{"compound": "monoclinic TaW7", "space_group": "C2/m", "method": "DFT-PBEsol", "theoretical band gap Eg [eV]": 0.00}
{"compound": "trigonal ordered In0.25Al0.75Sb0.25As0.75", "space_group": "P3m1", "system": "-1% biaxial strain parallel to (0001)", "method": "PET-MAD-S 1.6 (machine-learned potential)", "strain-induced change in total energy [meV per atom]": 2.185, "mean in-plane stress σ∥ (positive = tensile) [GPa]": -1.376}
{"compound": "monoclinic Pd7Al3", "space_group": "C2/m", "method": "r²SCAN+SOC", "DOS near EF (about ±0.2 eV) [states/eV per atom]": 0.289}
{"compound": "trigonal PbHgSeTe", "space_group": "P3m1", "method": "DFT-r2SCAN", "cell volume per atom [Å³/atom]": 37.2}
{"compound": "tetragonal Al7PSb6", "space_group": "I-4m2", "method": "DFT-r2SCAN", "cell volume per atom [Å³/atom]": 28.0}
{"compound": "orthorhombic CoPt", "space_group": "Pnma", "method": "DFT-PBEsol", "bulk modulus B [GPa]": 252}
{"compound": "tetragonal ordered Hf0.5Zr0.5CoPtZn", "space_group": "P-4m2", "system": "in the HfZrCo2Ni2Zn2 lattice", "method": "TM", "DOS near EF (about ±0.2 eV) [states/eV per atom]": 0.298, "spin polarisation near the Fermi level [%]": 81.13, "maximum atom-resolved spin moment [μ_B]": 1.021}
{"compound": "Sc2Rh4Zn2B", "space_group": "I4/mmm", "method": "DFT-PBEsol", "remark": "without LO-TO splitting", "top zone-centre optical mode [cm-1]": 625}
{"compound": "monoclinic ordered Al2Te0.5Se2.5", "space_group": "C2", "method": "evGW0@PBEsol", "theoretical lowest direct bandgap [eV]": 1.905, "median energy of optical excitations [eV]": 5.495}
{"compound": "SnSiO4", "space_group": "P321", "method": "mTASK", "CBM effective mass [m₀]": 0.85}
{"compound": "bcc Sn", "space_group": "Im-3m", "method": "DFT-r2SCAN", "a-axis lattice constant [Å]": 3.777, "theoretical density [g/cm³]": 7.319, "mean NN distance [Å]": 3.271, "measured": "Sn (white (β), I41/amd): density = 7.28 g/cm³ (298 K)"}
{"compound": "tetragonal Cu2HgSnTe4", "space_group": "I-42m", "method": "PBE0", "theoretical lowest direct bandgap [eV]": 0.921}
{"compound": "tetragonal PbSiP2", "space_group": "I-42d", "system": "in the CdSiP2 lattice", "method": "DFT (LDA)", "DOS near EF (about ±0.2 eV) [states/eV per atom]": 0.277}
{"compound": "BaAu", "space_group": "Pnma", "method": "DFT (LDA)", "cell volume per atom [Å³/atom]": 30.7, "measured": "volume = 32.83 Å³/atom (diffraction)"}
{"compound": "tetragonal Ti2RuNiP2", "space_group": "I-42d", "method": "DFT-PBEsol", "hole effective mass mh* harmonically averaged over directions [m₀]": 0.665}
{"compound": "orthorhombic CTe2", "space_group": "Pbcn", "system": "+2.4% biaxial strain parallel to (001)", "method": "PBEsol+D3(BJ)", "remark": "doubtful: it relaxed to a cell whose proportions differ from the given one's by over 8%", "cell volume per atom [Å³/atom]": 26.2}
{"compound": "monoclinic LaY5As6", "space_group": "C2/m", "method": "DFT-r2SCAN", "cell volume per atom [Å³/atom]": 25.5}
{"compound": "tetragonal Ba2TcSe4", "space_group": "I4/mmm", "method": "SevenNet-l3i5 (machine-learned potential)", "remark": "doubtful: it relaxed to a cell whose proportions differ from the given one's by over 8%; without LO-TO splitting", "top zone-centre optical mode [cm-1]": 169}
{"compound": "YOI", "space_group": "R-3m", "method": "HSE06+D3", "elastic stiffness c33 [GPa]": 26.29, "elastic stiffness c44 [GPa]": 4.31, "VRH Poisson's ratio": 0.275}
{"compound": "orthorhombic TaCoAg", "space_group": "Cmcm", "method": "DFT-r2SCAN", "a-axis lattice constant [Å]": 2.939, "lattice constant b [Å]": 15.97, "lattice constant c [Å]": 3.913, "theoretical density [g/cm³]": 12.57, "mean NN distance [Å]": 2.518, "minimum first-shell coordination distance d_min of Ag [Å]": 2.554}
{"compound": "monoclinic BiSeCl", "space_group": "P21/m", "method": "MVS", "onset energy of strong light absorption (abs. coeff. 10/μm) [eV]": 3.310, "reflectance at 589 nm [%]": 22.04, "refractive index at 589 nm": 2.769, "imaginary refractive index (589 nm)": 0.000, "refractive index at 193 nm": 1.207, "imaginary refractive index (193 nm)": 2.465}
{"compound": "tetragonal Zr5TaGe4", "space_group": "P4/m", "system": "-2% biaxial strain parallel to (001)", "method": "DFT-r2SCAN", "(001) out-of-plane strain [%]": 1.662}
{"compound": "h-WO3", "space_group": "P6/mmm", "system": "under biaxial strain of +2% in the (11-20) plane, other dimensions fixed", "method": "DFT-HSE06", "remark": "doubtful", "hole effective mass mh* harmonically averaged over directions [m₀]": 1.842}
{"compound": "wolframite-type NiMoO4", "space_group": "P2/c", "system": "at a pressure of 5 GPa", "method": "DFT-PBEsol", "maximum atom-resolved spin moment [μ_B]": 1.431, "measured": "NiMoO4 (C2/m) at ambient pressure: ordered moment = 1.45 μB (for Ni, 1.5 K, neutron powder diffraction)"}
{"compound": "tetragonal IrCoAl2", "space_group": "P4/mmm", "method": "TASK", "DOS near EF (about ±0.2 eV) [states/eV per atom]": 0.200, "average Fermi velocity [10⁵ m/s]": 6.586, "spin polarisation near the Fermi level [%]": 42.55, "maximum atom-resolved spin moment [μ_B]": 0.565}
{"compound": "tetragonal HfTiNbPb", "space_group": "P4mm", "method": "DFT-HSE06", "bulk modulus B [GPa]": 125}
{"compound": "α-ThSi2-type LaSi2", "space_group": "I41/amd", "method": "DFT-r2SCAN", "remark": "without LO-TO splitting", "top zone-centre optical mode [cm-1]": 410}
{"compound": "tetragonal MgZrO3", "space_group": "P4mm", "method": "GW (G₀W₀@PBE)", "theoretical band gap Eg [eV]": 3.56}
{"compound": "monoclinic Li2RuO3", "space_group": "C2/m", "system": "ordering with C2 symmetry, 50% of pairs unlike", "method": "DFT-r2SCAN", "cell volume per atom [Å³/atom]": 8.5}
{"compound": "monoclinic Al3P2As", "space_group": "C2/m", "system": "chemically ordered, C2/m", "method": "PET-MAD-S 1.6 (machine-learned potential)", "bulk modulus B [GPa]": 97}
{"compound": "triclinic MnTiF6", "space_group": "P-1", "system": "-1% biaxial strain parallel to (010)", "method": "HSE12s", "remark": "doubtful", "CBM effective mass [m₀]": 5.73}
{"compound": "monoclinic ordered Mg2Cd0.5Hg0.5SnSe4", "space_group": "Pm", "method": "HSE12", "theoretical band gap Eg [eV]": 1.98}